{"compound": "TaNbS3Te", "space_group": "P3m1", "method": "r2SCAN+D3(BJ)", "remark": "without LO-TO splitting", "highest optical phonon frequency at Γ [cm-1]": 383}
{"compound": "CuCa", "space_group": "Cmcm", "system": "in the SrCu lattice", "method": "SevenNet-0 (machine-learned potential)", "remark": "without LO-TO splitting", "highest optical phonon frequency at Γ [cm-1]": 175}
{"compound": "InPd2Sr", "space_group": "P6_3/mmc", "system": "uniaxially strained by +0.5% along [11-20]", "method": "PET-OMat-S (machine-learned potential)", "remark": "without LO-TO splitting", "highest optical phonon frequency at Γ [cm-1]": 171}
{"compound": "TlCdKCl6", "space_group": "P312", "method": "DFT-PBEsol", "remark": "without LO-TO splitting", "highest optical phonon frequency at Γ [cm-1]": 243}
{"compound": "GaRbH4", "space_group": "F-43m", "system": "+0.5% isotropic strain within the (111) plane", "method": "DFT-PBEsol", "remark": "without LO-TO splitting", "highest optical phonon frequency at Γ [cm-1]": 1792}
{"compound": "V2LuYSe8", "space_group": "I-4", "system": "+0.75% isotropic strain within the (001) plane", "method": "DFT-r2SCAN", "remark": "without LO-TO splitting", "highest optical phonon frequency at Γ [cm-1]": 342}
{"compound": "T′-phase CuLa2O4", "method": "CHGNet 0.3.0 (machine-learned potential)", "remark": "without LO-TO splitting", "highest optical phonon frequency at Γ [cm-1]": 449, "experiment": "CuLa2O4 (Cmce): highest zone-centre phonon 684 cm⁻¹ (10 K, infrared reflectance with Kramers-Kronig analysis)"}
{"compound": "MnAuO2", "space_group": "C2/m", "method": "MACE-MPA-0 (machine-learned potential)", "remark": "not the ground state; without LO-TO splitting", "highest optical phonon frequency at Γ [cm-1]": 571}
{"compound": "HfSi5C4Ge2", "space_group": "P3m1", "method": "DFT-PBEsol", "remark": "without LO-TO splitting", "highest optical phonon frequency at Γ [cm-1]": 860}
{"compound": "VCoGe", "space_group": "P63/mmc", "system": "-1.6% biaxial strain in the (0001) plane", "method": "DFT-PBEsol", "remark": "without LO-TO splitting", "highest optical phonon frequency at Γ [cm-1]": 325}
{"compound": "TiCr3", "space_group": "Immm", "method": "DFT-PBEsol", "remark": "without LO-TO splitting", "highest optical phonon frequency at Γ [cm-1]": 354}
{"compound": "Al2Ru3W", "space_group": "P4/mmm", "system": "+2% isotropic strain within the (100) plane", "method": "PET-OMat-S (machine-learned potential)", "remark": "without LO-TO splitting", "highest optical phonon frequency at Γ [cm-1]": 331}
{"compound": "ZnPtHf4", "space_group": "Cmmm", "method": "DFT-r2SCAN", "remark": "without LO-TO splitting", "highest optical phonon frequency at Γ [cm-1]": 178}
{"compound": "LaIrZn", "space_group": "P-6m2", "method": "SOGGA", "remark": "without LO-TO splitting", "highest optical phonon frequency at Γ [cm-1]": 227}
{"compound": "RuCu8", "space_group": "I4/mmm", "method": "MACE-MPA-0 (machine-learned potential)", "remark": "without LO-TO splitting", "highest optical phonon frequency at Γ [cm-1]": 211}
{"compound": "CoW2", "space_group": "Fmmm", "method": "PET-OMAD-S (machine-learned potential)", "remark": "without LO-TO splitting", "highest optical phonon frequency at Γ [cm-1]": 252}
{"compound": "Mg2YSbO6", "space_group": "R3", "method": "DFT-PBEsol", "remark": "without LO-TO splitting", "highest optical phonon frequency at Γ [cm-1]": 676}
{"compound": "NiCu3Al4", "space_group": "P4/mmm", "method": "SOGGA", "remark": "without LO-TO splitting", "highest optical phonon frequency at Γ [cm-1]": 364}
{"compound": "Al3Ag4", "space_group": "Immm", "system": "+2% isotropic strain within the (001) plane", "method": "EAM (force field)", "remark": "doubtful: it relaxed to a cell whose proportions differ from the given one's by over 8%; without LO-TO splitting", "highest optical phonon frequency at Γ [cm-1]": 243}
{"compound": "Ca3SbIBr2", "space_group": "P4/mmm", "method": "DFT-PBEsol", "remark": "without LO-TO splitting", "highest optical phonon frequency at Γ [cm-1]": 233}
{"compound": "WTi5Sb2", "space_group": "P-4m2", "method": "DFT-PBEsol", "remark": "without LO-TO splitting", "highest optical phonon frequency at Γ [cm-1]": 300}
{"compound": "CdCs2O2", "space_group": "I4/mmm", "method": "PET-OMat-S (machine-learned potential)", "remark": "without LO-TO splitting", "highest optical phonon frequency at Γ [cm-1]": 599}
{"compound": "Ti3Zr3SiAs2", "space_group": "P-62m", "method": "DFT-PBEsol", "remark": "without LO-TO splitting", "highest optical phonon frequency at Γ [cm-1]": 454}
{"compound": "CaSn2Sb", "space_group": "P4/mmm", "method": "DFT-PBEsol", "remark": "without LO-TO splitting", "highest optical phonon frequency at Γ [cm-1]": 181}
{"compound": "Ru3Ti2", "space_group": "I4/mmm", "method": "PET-OMat-S (machine-learned potential)", "remark": "without LO-TO splitting", "highest optical phonon frequency at Γ [cm-1]": 324}
{"compound": "PtCuRu2O8", "space_group": "Immm", "system": "ε_biax = -1.5% in the (100) plane, all other strains zero", "method": "DFT-r2SCAN", "remark": "without LO-TO splitting", "highest optical phonon frequency at Γ [cm-1]": 781}
{"compound": "LaNiIn3", "space_group": "I-4m2", "method": "DFT-HSE06", "remark": "without LO-TO splitting", "highest optical phonon frequency at Γ [cm-1]": 190}
{"compound": "In3BP2Sb2", "space_group": "Cm", "method": "DFT-PBEsol", "remark": "without LO-TO splitting", "highest optical phonon frequency at Γ [cm-1]": 531}
{"compound": "Zn7S2Se2Te3", "space_group": "C2/m", "method": "DFT-r2SCAN", "remark": "without LO-TO splitting", "highest optical phonon frequency at Γ [cm-1]": 250}
{"compound": "Bi2Ni", "space_group": "C2/m", "system": "uniaxially strained by +2.4% along [001]", "method": "DFT-r2SCAN", "remark": "without LO-TO splitting", "highest optical phonon frequency at Γ [cm-1]": 216}
{"compound": "CdZn3S4", "space_group": "Amm2", "method": "HISS+SOC", "remark": "without LO-TO splitting", "highest optical phonon frequency at Γ [cm-1]": 359}
{"compound": "RuAl2", "space_group": "Fddd", "system": "-0.75% uniaxial strain along [010]", "method": "MACE-MPA-0 (machine-learned potential)", "remark": "without LO-TO splitting", "highest optical phonon frequency at Γ [cm-1]": 378}